Simulation summary

In₃PAs₂ (P3m1) by DFT (PBEsol) -> volume per atom 27.3 Å^3/atom
Co₃O₄ (Fd-3m), +0.75% uniaxial strain parallel to [001] by DFT (PBE) (remark: doubtful) -> volume per atom 9.3 Å^3/atom [experiment: unstrained Co3O4 (Fd-3m): volume 9.43 Å³/atom (301 K, diffraction)]
MgZnO₂ (P3m1), external pressure of 10 GPa by DFT (PBE) -> volume per atom 11.5 Å^3/atom
Pt₄GeSi (P-6m2) by DFT (PBEsol) -> volume per atom 14.9 Å^3/atom
Bi₄Se₃Te₃ (C2/m) by DFT-LDA -> volume per atom 30.7 Å^3/atom
β-ZrNCl, external pressure of 4.5 GPa by vdW-DF-cx -> volume per atom 16.0 Å^3/atom [experiment: ZrNCl (R-3m) at ambient pressure: volume 17.29 Å³/atom (diffraction)]
Ti₆BSi₂ (P-62m) by PET-OMat-S (machine-learned potential) -> volume per atom 14.7 Å^3/atom [experiment: volume 14.86 Å³/atom (diffraction)]
PtGe (P213) by DFT (PBE) -> volume per atom 16.8 Å^3/atom [experiment: PtGe (Pnma): volume 16.14 Å³/atom (diffraction)]